Calculated properties

1. tetragonal K₂SbNbO₆ in No. 123, under 5 GPa pressure: DFT (PBEsol) cell volume per atom 12.3 Å^3/atom
2. B2 TiRu in Pm-3m: MACE-MPA-0 (machine-learned potential) cell volume per atom 14.6 Å^3/atom [observed: volume 14.42 Å³/atom (diffraction)]
3. Si3Al in I4/mmm, at 8 GPa: DFT (PBE) cell volume per atom 13.8 Å^3/atom
4. A15 PtNb₃ in No. 223: MACE-MPA-0 (machine-learned potential) cell volume per atom 17.5 Å^3/atom [observed: volume 16.96 Å³/atom (diffraction)]